Simulation summary

PET-OMat-S (machine-learned potential) run on Ni₂In₃Al [Cmmm, No. 65] finished: volume per atom = 18.9 Å^3/atom
SevenNet-l3i5 (machine-learned potential) run on ZnCdSn2O6 [Cm], -0.75% uniaxial strain along [001] finished: volume per atom = 13.9 Å^3/atom
PBEsol run on vacancy-ordered double perovskite Cs₂PtCl₆, +0.5% strain applied along the [111] axis finished: volume per atom = 29.5 Å^3/atom [measured: unstrained Cs2PtCl6 (Fm-3m): volume 29.41 Å³/atom (diffraction)]
r2SCAN run on Ag₃Al₅ [P4/mmm, No. 123], under biaxial strain of +3% in the (001) plane finished: volume per atom = 17.1 Å^3/atom
rigid-ion Morse (force field) run on ilmenite-type MnSnO3 [R-3], at 6 GPa finished: volume per atom = 11.7 Å^3/atom [measured: MnSnO3 (R-3) at ambient pressure: volume 12.02 Å³/atom (diffraction)]
r2SCAN run on Cs₂PtC₂ [P3̄m1, No. 164] finished: volume per atom = 29.4 Å^3/atom [measured: volume 28.71 Å³/atom (diffraction)]
MACE-MPA-0 (machine-learned potential) run on CoPdNi [I4mm, No. 107] finished: volume per atom = 12.6 Å^3/atom
MACE-MPA-0+D3(BJ) (machine-learned potential) run on LuNbO₄ [P2/c, No. 13], under biaxial strain of -0.75% in the (001) plane finished: volume per atom = 11.7 Å^3/atom
SevenNet-0 (machine-learned potential) run on corundum-type Lu₂S₃, +2% strain applied along the [112̄0] axis finished: volume per atom = 24.0 Å^3/atom
PBE run on Sc₃Ga₂AlN₆ [Cm, No. 8] finished: volume per atom = 12.9 Å^3/atom
SevenNet-0 (machine-learned potential) run on alpha-Ge₃N₄, +1.2% strain applied along the [0001] axis finished: volume per atom = 12.8 Å^3/atom
SevenNet-0 (machine-learned potential) run on SnGe2O6 [C222] finished: volume per atom = 18.7 Å^3/atom
PET-OMAD-S (machine-learned potential) run on BaCdSb₂ [I4/mmm, No. 139] finished: volume per atom = 30.7 Å^3/atom
PET-OMat-S (machine-learned potential) run on Mn2NiCd [P4/mmm] finished: volume per atom = 14.9 Å^3/atom
PBEsol run on SiC [Imm2, No. 44] finished: volume per atom = 10.6 Å^3/atom [measured: SiC (24-layer polytype, R3m): volume 10.37 Å³/atom (diffraction)]
r2SCAN run on Ru₅Pt [Pmmn, No. 59], under biaxial strain of +1.5% in the (001) plane finished: volume per atom = 14.1 Å^3/atom
r2SCAN run on TaN [P6₃mc, No. 186] finished: volume per atom = 12.9 Å^3/atom [measured: TaN (P6/mmm): volume 11.31 Å³/atom (diffraction)]
PBEsol run on wurtzite GaP, under biaxial strain of +2% in the (101̄0) plane finished: volume per atom = 20.7 Å^3/atom [measured: unstrained GaP (F-43m): volume 20.24 Å³/atom (diffraction)]
PET-OMAD-S (machine-learned potential) run on Hf₂AgCd [P4mm, No. 99] finished: volume per atom = 19.9 Å^3/atom
PBE run on LiCuCl₂ [R3̄m, No. 166], under an applied pressure of 6 GPa finished: volume per atom = 15.3 Å^3/atom
PBEsol run on AlB2N2P [Cm] finished: volume per atom = 12.0 Å^3/atom
GFN1-xTB (tight binding) run on In₄P₃As [Amm2, No. 38] finished: volume per atom = 26.9 Å^3/atom
PBE run on LaNi2ZnSi [I4mm] finished: volume per atom = 17.1 Å^3/atom
PBEsol run on TaVO5 [I4mm] finished: volume per atom = 16.9 Å^3/atom [measured: TaVO5 (Pnma): volume 16.19 Å³/atom (diffraction)]
CHGNet 0.3.0 (machine-learned potential) run on HgZnSSe [R3m], +3% biaxial strain in the (0001) plane finished: volume per atom = 25.5 Å^3/atom
LAK run on YGaN2 [P4/mmm] finished: volume per atom = 12.9 Å^3/atom
rSCAN run on Co₂Ni₆Si₃Ge [P3m1, No. 156] finished: volume per atom = 10.8 Å^3/atom
PET-OMat-S (machine-learned potential) run on BaPbSn₂O₆ [P4/mmm, No. 123] finished: volume per atom = 14.4 Å^3/atom
PET-OMAD-S (machine-learned potential) run on Ge₃Si [P3m1, No. 156] finished: volume per atom = 22.0 Å^3/atom
PBEsol run on CrHf₄NbN₆ [P3̄m1, No. 164] finished: volume per atom = 10.8 Å^3/atom
PET-MAD-S 1.6 (machine-learned potential) run on PbSiGe₂ [P3m1, No. 156], under an applied pressure of 6 GPa finished: volume per atom = 24.1 Å^3/atom
PBEsol run on Co6ZrSiGe5 [P-6m2], +1% uniaxial strain along [1-100] finished: volume per atom = 12.7 Å^3/atom